First-principles data

rhombohedral Au$_2$PdSn$_4$ (space group R-3m, No. 166); r²SCAN; D(E) averaged from about 0.2 eV below to about 0.2 eV above E$_F$ 0.409 states/eV per atom; Voigt–Reuss–Hill shear modulus 17.20 GPa; VRH Young's modulus 48.33 GPa; elastic stiffness constant C$_{11}$ 110.3 GPa; elastic stiffness constant C$_{12}$ 76.27 GPa; elastic stiffness constant C$_{13}$ 67.32 GPa
SrCu (space group P63/mmc); PBEsol+D3(BJ); D(E) averaged from about 0.2 eV below to about 0.2 eV above E$_F$ 0.559 states/eV per atom
In3AuAl3Ge2 (space group P-62m); r2SCAN+SOC (remark: doubtful); D(E) averaged from about 0.2 eV below to about 0.2 eV above E$_F$ 0.325 states/eV per atom
tetragonal ZrIr$_6$Al (space group P4/mmm, No. 123), -1% strain applied along the [001] axis; r2SCAN+SOC; D(E) averaged from about 0.2 eV below to about 0.2 eV above E$_F$ 0.763 states/eV per atom; strain energy per atom 1.065 meV/atom; uniaxial normal stress (compression negative) -2.361 GPa
hexagonal Zr$_6$CrAs$_2$ (space group P-62m, No. 189), at a pressure of 5 GPa; r²SCAN; D(E) averaged from about 0.2 eV below to about 0.2 eV above E$_F$ 0.766 states/eV per atom
orthorhombic Pd$_3$Au (space group Cmmm, No. 65); DFT-LDA; D(E) averaged from about 0.2 eV below to about 0.2 eV above E$_F$ 1.487 states/eV per atom; average electron speed at the Fermi level 2.770 10⁵ m/s
tetragonal Co$_2$IrNi (space group P4/mmm, No. 123); PBEsol+SOC; D(E) averaged from about 0.2 eV below to about 0.2 eV above E$_F$ 1.280 states/eV per atom; highest spin moment of any atom 1.493 μ_B; highest atom-resolved orbital moment m$_L$ in absolute value 0.091 μ_B
orthorhombic CoNi (space group Pmma, No. 51), at a pressure of 5 GPa; DFT-LDA; D(E) averaged from about 0.2 eV below to about 0.2 eV above E$_F$ 1.044 states/eV per atom; average electron speed at the Fermi level 2.608 10⁵ m/s; degree of spin polarisation around E$_F$ -71.34 %; highest spin moment of any atom 1.635 μ_B; m$_L$ (most magnetic element) 0.070 μ_B; vs lab value: CoNi (alloy, Fm-3m) at ambient pressure: ordered moment = 1.8 μB (for Co, neutron diffuse scattering)
BaIrSn (space group P4/nmm), on the lattice of BaIrGe; SOGGA (remark: doubtful: it relaxed to a cell whose proportions differ from the given one's by over 8%); D(E) averaged from about 0.2 eV below to about 0.2 eV above E$_F$ 0.869 states/eV per atom
cubic TiF$_3$Cl (space group Pm-3m, No. 221); DFT-LDA (remark: doubtful: the run may have ended in a false, metastable or unconverged electronic or spin state); D(E) averaged from about 0.2 eV below to about 0.2 eV above E$_F$ 1.318 states/eV per atom
TaRu2RhAl2 (space group P4mm); DFT-LDA; D(E) averaged from about 0.2 eV below to about 0.2 eV above E$_F$ 0.477 states/eV per atom
rhombohedral TaSn$_2$S$_6$ (space group R-3, No. 148), +0.75% [11-20]/[0001] shear strain; r2SCAN+rVV10; D(E) averaged from about 0.2 eV below to about 0.2 eV above E$_F$ 0.222 states/eV per atom; strain energy per atom 0.036 meV/atom; shear stress τ 0.068 GPa